LDA gives the (11-20) surface of ZnMgSe2 (#160) (t_film = 8.2 Å) a calculated direct gap E_g,dir of 2.150 eV. PBE predicts that the (010) surface of TiHfO4 (#7) (t_film = 10.0 Å) has an average distance from each atom to its closest neighbor of 1.894 Å, a slab thickness between the outermost nuclei of 9.421 Å and a shortest interatomic distance of 1.772 Å. TPSS gives WTaN2 (#25) a DOS within ~0.4 eV of E_F of 0.391 states/eV per atom. PBE gives the (11-20) surface of wurtzite AlN (P63mc) (6.3 Å film) an electron affinity (EA) of 3.06 eV. In the lab, AlN (wurtzite, P63mc) shows an electron affinity of 1.9 eV (298 K). WC predicts that the (10-10) surface of α-LiIO3 (t_film = 9.4 Å) (remark: doubtful: it includes the strain energy of another functional's geometry) has an E_surf of 0.61 J/m2. PBEsol predicts that CsI3 (Pnma) has a calculated direct gap E_g,dir of 1.901 eV. Experiment gives it a band gap of 1.79 eV (single crystal). PBE predicts that Ga substituting for Ge (site 4 of 4) in Ge4SiC (P3m1) (1 in 16) has an energy of substitution of 0.17 eV. PET-MAD-S 1.6 (machine-learned potential) gives the (110) surface of HfTiCN (#123) (t_film = 6.7 Å) an E_surf of 1.60 J/m2.